Q: What does rev-vdW-DF2 give for FeRuCl6 (space group No. 146)?
A: The largest local magnetic moment (spin contribution) is 3.644 μ_B.

Q: What does BLYP give for the (11-20) O3-type CrNaS2 surface (8.8 Å thick)?
A: The largest local magnetic moment (spin contribution) is 2.929 μ_B.

Q: What does PBEsol give for the (010) surface of BaCuF4 (space group Cmc21) (14.3 Å film)?
A: The largest local magnetic moment (spin contribution) is 0.734 μ_B.

Q: What does PBEsol give for LiVF3 (space group R3c) (remark: doubtful)?
A: The largest local magnetic moment (spin contribution) is 2.204 μ_B.

Q: What does PBEsol give for the (010) CoCdF4 surface (space group No. 65) (6.9 Å thick)?
A: The largest local magnetic moment (spin contribution) is 2.670 μ_B.

Task: estimate the HSE06 result for SnRuBa2O6 (space group No. 225).
Answer: largest local magnetic moment (spin contribution) 1.212 μ_B

Q: What does r2SCAN+D3(BJ)-ATM give for LiLa2RuO6 (space group P21/c) (remark: not the ground state)?
A: The largest local magnetic moment (spin contribution) is 1.581 μ_B.
In the lab, it shows an ordered moment of 2.2 μB (for Ru, give or take 0.2, by neutron diffraction).

Task: estimate the PBE result for the (001) FeKSe2 surface (space group No. 15) (5.2 Å thick) (remark: not the ground state).
Answer: largest local magnetic moment (spin contribution) 2.442 μ_B

Task: estimate the PBEsol result for CrAgSe2 (space group No. 160).
Answer: largest local magnetic moment (spin contribution) 2.926 μ_B
In experiments on CrAgSe2 (R3m), the ordered moment is 2.55 μB (for Cr, powder neutron diffraction).

Task: estimate the PBEsol+U result for rutile MnF2.
Answer: largest local magnetic moment (spin contribution) 4.682 μ_B
In experiments on MnF2 (P42/mnm), the ordered moment is 5 μB (rutile, for Mn).

Task: estimate the PBEsol result for a (0001) thin film of Al2O3 (~9 Å thick, outermost Al replaced by V) (remark: doubtful).
Answer: largest local magnetic moment (spin contribution) 1.701 μ_B

Q: What does optB88-vdW give for Cs2Mn3S4 (space group Ibam) (remark: not the ground state)?
A: The largest local magnetic moment (spin contribution) is 4.573 μ_B.